DFT results

DFT (r2SCAN) gives ScMnSi (space group P-62m) a modulus of rigidity (G) of 75 GPa and a modulus of elasticity in tension of 178 GPa. a learned potential, quasi-harmonic to first order, on a structure that the potential relaxed and DFT didn't gives MgGeO3 ilmenite an axial thermal expansivity (1/c)(dc/dT) at 300 K from an ML potential of 8.5 ×10⁻⁶ K⁻¹. In the lab, MgGeO3 (R-3) shows a linear thermal expansion coefficient of 7.77 10⁻⁶/K (333 K, X-ray powder diffraction). DFT (r2SCAN) gives diamond-cubic Ge (space group Fd-3m) a modulus of rigidity (G) of 55 GPa and a modulus of elasticity in tension of 132 GPa. When it is measured, the shear modulus is 56.6 GPa (diamond, isotropic polycrystal average) and the Young's modulus is 141 GPa (orientation average). DFT (r2SCAN) predicts that the (10-17) face of RbSrCl3 (space group R-3) (remark: perhaps lowered by a distortion) has a surface formation energy of 0.2 J m⁻².